At the r²SCAN level, Y2Pt (space group Pnma) (+1% biaxial strain in the (100) plane) shows a mean atomic volume of 25.4 Å3/atom.
At the PET-OMat-S (machine-learned potential) level, Ba2MgAs2 (space group Cmc21) shows a mean atomic volume of 33.5 Å3/atom.
At the BLYP level, Bi5SiS4 (space group I4/m) shows a mean atomic volume of 29.1 Å3/atom.
At the r²SCAN level, NiCo2HfO6 (space group R3) shows a mean atomic volume of 10.0 Å3/atom.
According to PET-OMat-S (machine-learned potential), BaCuZn2 (space group Cmcm) (+3% isotropic strain within the (100) plane) has a mean atomic volume of 24.1 Å3/atom.
At the PET-OMAD-S (machine-learned potential) level, Ga4BN2P3 (space group R3m) shows a mean atomic volume of 15.3 Å3/atom.
At the optPBE-vdW level, Fe2CoGe (space group P4/mmm) shows a mean atomic volume of 11.9 Å3/atom.
When unstrained Bi2Se2Te (R-3m) is measured, the volume is 29.43 Å³/atom (diffraction). According to HSE06+D3, Bi2Se2Te (space group R3m) (+3% biaxial strain in the (0001) plane) has a mean atomic volume of 31.5 Å3/atom.
According to MACE-MPA-0 (machine-learned potential), Ta2Ni2Zn3 (space group C2/m) has a mean atomic volume of 14.3 Å3/atom.
According to r²SCAN, Ag9Cu (space group C2/m) (P = 16 GPa) has a mean atomic volume of 15.0 Å3/atom.
At the DFT-LDA level, Y4PtTe3 (space group Cmmm) shows a mean atomic volume of 26.8 Å3/atom.
According to OFR2, Co4PdRu3 (space group P-6m2) (remark: not the ground state) has a mean atomic volume of 12.2 Å3/atom.